Computed values

Q: What does LDA (VWN) give for MnRu4 (space group R-3m)?
A: The density of states within about 0.2 eV of the Fermi level is 1.196 states/eV per atom.

Q: What does LDA give for zirconium(IV) oxide (space group Pca2_1)?
A: The volume is 10.9 Å³/atom.
In the lab, ZrO2 (Pca21) shows a volume of 11.28 Å³/atom (diffraction).

Task: estimate the PBEsol result for ScBP2 (space group C2/m) (in the AlBP2 lattice).
Answer: density of states within about 0.2 eV of the Fermi level 0.315 states/eV per atom

Task: estimate the PBEsol result for a two-dimensional crystal of ZrSSe (remark: doubtful).
Answer: electron affinity 5.24 eV

Task: estimate the PBEsol result for Na3Li2Cl5 (space group C2/m) (remark: doubtful).
Answer: hole mass (harmonic mean over directions) 1.397 m_e

Task: estimate the LDA result for delafossite copper indium oxide (uniaxial strain ∥ [0001]: -3%).
Answer: energy relative to the unstrained cell 9.966 meV/atom

Q: What does LDA give for GaAlP2 (space group P3m1) (remark: without LO-TO splitting)?
A: The top optical phonon is 445 cm-1.

Task: estimate the MACE-MPA-0 (machine-learned potential) result for Co4NiSi10 (space group R-3m).
Answer: volume 13.0 Å³/atom

Task: estimate the PBE result for YNi2P2 (space group I4/mmm).
Answer: resistivity times mean free path, ρλ (along c) 12.85 10⁻¹⁶ Ω m²

Q: What does PBE give for Ag5AuSn2 (space group Pmm2)?
A: The calculated band gap is 0.00 eV.

Q: What does HSE03 give for indium monophosphide (+2.4% shear, axes [110] and [001])?
A: The calculated smallest direct gap is 1.227 eV.
In the lab, unstrained InP (F-43m) shows a band gap of 1.42 eV.

Task: estimate the rSCAN result for SnGe3Se4 (space group Pm).
Answer: calculated band gap 0.74 eV

Task: estimate the r²SCAN result for PbTi2NbO6 (space group P4/mmm).
Answer: net moment 0.28 μB/atom

Task: estimate the PBE result for ScYAl2O6 (space group P4/mmm).
Answer: calculated band gap 1.78 eV

Q: What does revPBE give for Hf4VC5 (space group R-3m)?
A: The density of states within about 0.2 eV of the Fermi level is 0.282 states/eV per atom.

Task: estimate the PET-OMAD-S (machine-learned potential) result for CuZn (space group P4/mmm).
Answer: energy of formation -0.11 eV/atom
When CuZn (Pm-3m) is measured, the formation enthalpy is -23.9 kJ/mol.